{"compound": "SrCO3", "space_group": "R3m", "system": "-1.5% [0001] uniaxial strain", "experiment": "unstrained SrCO3 (Pnma): volume 12.95 Å³/atom (diffraction)", "method": "PBEsol", "mean atomic volume [Å^3/atom]": 12.5}
{"compound": "Nb2MoZn", "space_group": "P4/mmm", "system": "-2.25% uniaxial strain along [110], other dimensions held", "method": "r2SCAN", "remark": "without LO-TO splitting", "highest optical phonon frequency at Γ [cm^-1]": 261}
{"compound": "Au2SnS3", "space_group": "Cc", "method": "PBEsol", "remark": "doubtful", "average high-frequency dielectric constant": 13.69, "static refractive index n(0) averaged over directions": 3.700}
{"compound": "Mg2CdSe2Te", "space_group": "Cmc2_1", "system": "-1% [100] uniaxial strain", "method": "HSE06", "theoretical bandgap [eV]": 2.75}
{"compound": "LaSc2In3", "space_group": "P4/mmm", "method": "PBEsol", "remark": "without LO-TO splitting", "highest optical phonon frequency at Γ [cm^-1]": 197}
{"compound": "Cu2ZnGeTe4", "space_group": "I-42m", "system": "+0.75% uniaxial strain along [100]", "method": "HSE06", "theoretical bandgap [eV]": 0.49}
{"compound": "MoMn2O6", "space_group": "P-31m", "method": "PBEsol", "theoretical bandgap [eV]": 0.00}
{"compound": "InGaPSb", "space_group": "Pmm2", "system": "+1.5% [100] uniaxial strain", "method": "PBEsol+D3(BJ)", "mean atomic volume [Å^3/atom]": 26.1}
{"compound": "Cd3Pt4Hg", "space_group": "I4/mmm", "method": "HSE12", "theoretical bandgap [eV]": 0.00}
{"compound": "In3Ga2P2Sb3", "space_group": "C2", "system": "+1.6% biaxial strain in the (010) plane", "method": "MACE-MPA-0 (machine-learned potential)", "strain energy [meV/atom]": 2.789, "direction-averaged in-plane stress σip (positive for tension) [GPa]": 0.945}
{"compound": "CsGaSe2-mC16", "space_group": "C2/c", "system": "on the lattice of CsAlSe2", "method": "r2SCAN+D3(BJ)-ATM", "average high-frequency dielectric constant": 3.973, "static refractive index n(0) averaged over directions": 1.993}
{"compound": "In2SnS", "space_group": "I-42d", "method": "HSE06", "mean atomic volume [Å^3/atom]": 31.0}
{"compound": "SrLaCu2Sb2", "space_group": "P-3m1", "method": "PET-MAD-S 1.6 (machine-learned potential)", "frequency of the lowest Γ-point optical mode (negative values denote imaginary frequencies) [cm^-1]": 74.03}
{"compound": "HfMo5", "space_group": "P4/mmm", "method": "PET-OMat-S (machine-learned potential)", "ΔEf [eV/atom]": -0.05}
{"compound": "Z-phase TaCrN", "system": "+1% equibiaxial strain in (100), other strain components zero", "method": "PBEsol", "theoretical bandgap [eV]": 0.00}
{"compound": "rutile VO2", "space_group": "P42/mnm", "system": "at 10 GPa", "experiment": "VO2 (P42/mnm) at ambient pressure: volume 9.77 Å³/atom (diffraction)", "method": "r2SCAN", "mean atomic volume [Å^3/atom]": 9.4}
{"compound": "ZrPtGa", "space_group": "P6_3/mmc", "system": "+0.75% [11-20] uniaxial strain", "method": "HSE06", "mean atomic volume [Å^3/atom]": 17.2}
{"compound": "B4Al3NP6", "space_group": "R3m", "method": "PBEsol", "frequency of the lowest Γ-point optical mode (negative values denote imaginary frequencies) [cm^-1]": 60.73}
{"compound": "MgTa2O6", "space_group": "Imm2", "method": "r2SCAN", "ΔEf [eV/atom]": -3.05}
{"compound": "Cu2CdSnSeTe3", "space_group": "Cm", "method": "r2SCAN", "shortest Se–X distance (X in the first shell) [Å]": 2.434, "longest Se–neighbour distance in the first coordination sphere [Å]": 2.685}
{"compound": "Al2Ga2P2AsSb", "space_group": "Pmm2", "method": "PET-MAD-S 1.6+D3(BJ) (machine-learned potential)", "K0 [GPa]": 70}
{"compound": "BaPdAlGa", "space_group": "R3m", "system": "at the lattice parameters of BaPdZnGa", "method": "HSE06", "theoretical bandgap [eV]": 0.00}
{"compound": "TiMo2Se6", "space_group": "P3m1", "system": "-1.5% biaxial strain in the (0001) plane, other dimensions held", "method": "HSE06+D3(BJ)", "density of electronic states g(E) within roughly 0.2 eV on either side of the Fermi level [states/eV per atom]": 0.090, "strain energy [meV/atom]": 6.836, "direction-averaged in-plane stress σip (positive for tension) [GPa]": -3.911}
{"compound": "Ba4SrTe5", "space_group": "I4/mmm", "method": "PET-OMat-S (machine-learned potential)", "remark": "without LO-TO splitting", "highest optical phonon frequency at Γ [cm^-1]": 126}